hcp Nb (P63/mmc)
functional: DFT-PBE
mean density of states in a window of roughly ±0.2 eV centred on EF: 1.406 states/eV per atom
Fermi velocity averaged over the Fermi surface: 4.710 10⁵ m/s

O₉Sr₃Ti₂Zr (P3̄m1), -3% [0001] uniaxial strain
functional: rigid-ion Morse (force field)
E_strain: 9.487 meV per atom
longitudinal stress in uniaxial tension (+) or compression (−): -7.922 GPa

GeNi₃PdSi₃ (Pm), +2% (100) biaxial strain
functional: DFT-PBEsol
mean density of states in a window of roughly ±0.2 eV centred on EF: 0.301 states/eV per atom
E_strain: 8.343 meV per atom
average in-plane normal stress (+ tensile, − compressive): 4.861 GPa

FeNi (R3̄m), (0001) in-plane biaxial strain of +1.5%, no out-of-plane cell relaxation
functional: DFT-PBE
magnetic moment per atom: 1.65 μB per atom
measured: unstrained Fe0.5Ni0.5 (alloy, Fm-3m): saturation moment per atom = 1.69 μB (experimental value quoted from Swartzendruber et al.)

GdLiO₈Pt₆ (Pm3̄)
functional: PBE+U
unit-cell parameter a: 5.840 Å

Al₂AsP (R3m)
functional: DFT-PBEsol
static relative permittivity: 11.0

TiMoSi2 (Pmm2), +1.5% biaxial strain in the (001) plane, other dimensions held
functional: DFT-r2SCAN
mean density of states in a window of roughly ±0.2 eV centred on EF: 0.424 states/eV per atom
Fermi velocity averaged over the Fermi surface: 5.703 10⁵ m/s
E_strain: 8.329 meV per atom
average in-plane normal stress (+ tensile, − compressive): 6.300 GPa

kalsilite (AlKO₄Si) (P6₃), -3% (112̄0) biaxial strain
functional: GLLB-SC
electron effective mass m*: 0.54 m_e

germanium monoselenide (GeSe), freestanding sheet, ΔL/L0 = +1.6% along the in-plane direction orthogonal to a shortest lattice vector, other dimensions clamped
functional: LAK
E_strain: 1.673 meV per atom
2D uniaxial stress σ (positive in tension): 0.569 N/m

TiTa2 (P-3m1)
functional: PET-OMat-S (machine-learned potential)
heat of formation: 0.04 eV per atom

Ni2As2VO8 (P21/c)
functional: PBE+U
magnetic moment per atom: 0.00 μB per atom

IPZn₂ (P3m1)
functional: PBE+D3(BJ)
remark: doubtful
static relative permittivity: 11.7

GeSi4C5 (I-4m2), +1.2% uniaxial strain along [110]
functional: r2SCAN+D3(BJ)
remark: doubtful
mh* (harmonic average over directions): 0.452 m_e

NbS₃SeW (P3m1), +2% (0001) biaxial strain
functional: PBE+D3(BJ)
volume per atom: 19.2 Å³/atom

InP₂PbRb (P4̄m2)
functional: PET-MAD-S 1.6 (machine-learned potential)
C11: 22.98 GPa
C12: 49.63 GPa
C13: 10.35 GPa
C33: 36.49 GPa
C44: 0.16 GPa

AsGa₂P (R3m), ordered, space group R3m, 12% unlike pairs
functional: DFT-HSE06
computed bandgap: 1.65 eV
measured: AsGa2P (alloy, F-43m): band gap = 2.0 eV (300 K)

tantalum metal (Ta) (Im3̄m)
functional: RPBE
volume per atom: 18.6 Å³/atom
measured: volume = 18.06 Å³/atom (diffraction)

NiCu2Al (R3m)
functional: DFT-PBEsol
mean density of states in a window of roughly ±0.2 eV centred on EF: 0.444 states/eV per atom
Fermi velocity averaged over the Fermi surface: 5.399 10⁵ m/s
isotropically averaged Drude plasma energy: 5.736 eV
ab-plane unscreened plasma frequency: 5.737 eV
c-axis Drude plasma frequency: 5.733 eV
mean ρ0 × λ over crystal directions: 9.541 10⁻¹⁶ Ω m²

AlCl₆Cs₂Cu (Fm3̄m), at the lattice parameters of Cs₂CuAlBr₆
functional: HSE03
computed bandgap: 2.52 eV

Cu₂Te₂Tl (I4/mmm), pressurized to 3 GPa
functional: DFT-PBE
relative volume change: -7.463 %

Hf2SnPtS8 (P2/m), -1.6% uniaxial strain along [100]
functional: HSE06@PBE
computed lowest direct bandgap: 1.592 eV

Al₄MoW (F222)
functional: EAM (force field)
remark: doubtful: it relaxed to a cell whose proportions differ from the given one's by over 8%
Hill shear modulus: 25.63 GPa
Young's modulus (Voigt–Reuss–Hill average): 72.44 GPa

boron monoarsenide (BAs), freestanding sheet
functional: DFT-PBEsol
electron affinity (EA): 4.22 eV

InGaAlAs3 (Cm)
functional: DFT-PBEsol
electron effective mass m*: 0.04 m_e

TaHfN (P4/nmm)
functional: PET-OMAD-S (machine-learned potential)
lowest optical phonon frequency at Γ (imaginary shown as negative): 65.77 1/cm

HfN₃Ru₂ (P3̄m1)
functional: PET-MAD-S 1.6 (machine-learned potential)
remark: without LO-TO splitting
top zone-centre optical mode: 747 1/cm

BiMn₂SbSr (P3m1)
functional: DFT (LDA)
volume per atom: 25.2 Å³/atom

CuMgNiY₂ (Cmmm)
functional: revPBE
mean density of states in a window of roughly ±0.2 eV centred on EF: 0.768 states/eV per atom

cristobalite-type boron orthophosphate (I4̄), (001) in-plane biaxial strain of +1.6%, no out-of-plane cell relaxation
functional: DFT-PBEsol
remark: doubtful
mh* (harmonic average over directions): 2.824 m_e

Cd₂GeO₆Sn (R3)
functional: DFT-PBE
volume per atom: 11.9 Å³/atom

Hg₃Se₈Zn₅ (Pm), (001) in-plane biaxial strain of +2%, no out-of-plane cell relaxation
functional: Stillinger-Weber (force field)
E_strain: 9.083 meV per atom
average in-plane normal stress (+ tensile, − compressive): 2.859 GPa

rock-salt indium(III) nitride (Fm3̄m)
functional: PBE+rVV10L
νH: 0.251
vL (polycrystal): 5.995 km/s
vt (polycrystal): 3.458 km/s
Debye characteristic temperature from elastic data: 487.3 K
measured: InN (wurtzite, P63mc): Debye temperature = 660 K (calorimetric, calorimetry)